{"formula": "Rh₅Zn", "sg": "Cmmm", "xc": "PET-OMAD-S (machine-learned potential)", "volume [Å3/atom]": 13.5}
{"formula": "Ti₂Mo₂C₃", "sg": "I4/mmm", "xc": "r²SCAN", "volume [Å3/atom]": 11.5}
{"formula": "BaRuAs", "sg": "P4/nmm", "xc": "rMS-RPBEl", "volume [Å3/atom]": 29.4}
{"formula": "Eu₂O₂Se", "sg": "P3̄m1", "case": "-1% strain applied along the [112̄0] axis", "xc": "HSE", "volume [Å3/atom]": 18.2}
{"formula": "FeCo2NiN", "sg": "P4/mmm", "xc": "r²SCAN+rVV10", "volume [Å3/atom]": 10.2}
{"formula": "Y₄In₂O₉", "sg": "Cm", "xc": "GGA-PBEsol", "volume [Å3/atom]": 13.1}
{"formula": "SrCa₂O₃", "sg": "P3̄m1", "case": "at 2 GPa", "xc": "PET-OMat-S (machine-learned potential)", "volume [Å3/atom]": 15.0}
{"formula": "ordered Nb₀.₂₅Ta₀.₇₅", "sg": "Immm", "case": "at 8 GPa", "xc": "r²SCAN+SOC", "volume [Å3/atom]": 17.3}
{"formula": "HP-Bi₂O₃", "case": "biaxially strained by +1.6% in the (101̄0) plane", "xc": "OFR2", "volume [Å3/atom]": 15.9, "measured": "unstrained Bi2O3 (P-421c): volume = 16.88 Å³/atom (diffraction)"}
{"formula": "Sr₂Pt₃Sn", "sg": "R3̄m", "xc": "vdW-DF2", "volume [Å3/atom]": 24.1}
{"formula": "Sr₂RuBO₆", "sg": "Fm3̄m", "xc": "SCAN+rVV10", "remark": "not the ground state", "volume [Å3/atom]": 10.3}
{"formula": "SrRuIrSe₆", "sg": "P312", "xc": "HSE", "volume [Å3/atom]": 22.6}
{"formula": "GaAl₂P₃", "sg": "P3m1", "case": "-0.8% strain applied along the [0001] axis", "xc": "r²SCAN", "volume [Å3/atom]": 20.3}
{"formula": "RbKAuAs", "sg": "P2₁/m", "case": "biaxially strained by -2.25% in the (010) plane", "xc": "r²SCAN", "volume [Å3/atom]": 30.6}
{"formula": "Ba₂Zn₂AsSbF₂", "sg": "P4mm", "case": "-1.5% strain applied along the [100] axis", "xc": "GGA-PBEsol", "volume [Å3/atom]": 21.9}
{"formula": "Mg₂Pb₃S₃Se₂", "sg": "R3̄m", "case": "biaxially strained by -1% in the (101̄0) plane", "xc": "LDA", "volume [Å3/atom]": 22.5}
{"formula": "La₂VAsO₈", "sg": "I4̄m2", "xc": "r²SCAN", "volume [Å3/atom]": 15.1}
{"formula": "rhombohedral FeF₃", "sg": "R3̄c", "xc": "r²SCAN", "remark": "not the ground state", "volume [Å3/atom]": 12.5, "measured": "volume = 12.98 Å³/atom (diffraction)"}
{"formula": "Ti₂MoCu", "sg": "P4/mmm", "xc": "SevenNet-0 (machine-learned potential)", "volume [Å3/atom]": 15.2}
{"formula": "CaPtFeSi₂", "sg": "I4̄m2", "xc": "HSE", "volume [Å3/atom]": 16.0}
{"formula": "TaNb₃BC₃", "sg": "Cm", "xc": "r²SCAN", "volume [Å3/atom]": 11.0}
{"formula": "ScIn₂GaN₄", "sg": "P3m1", "xc": "PET-MAD-S 1.6 (machine-learned potential)", "volume [Å3/atom]": 14.3}
{"formula": "Hf₂TiZr₆Ag₃", "sg": "Cmmm", "case": "biaxially strained by +1.5% in the (001) plane", "xc": "r²SCAN", "volume [Å3/atom]": 21.2}
{"formula": "Nb₂VCN₂", "sg": "Cm", "xc": "PET-OMat-S (machine-learned potential)", "volume [Å3/atom]": 10.5}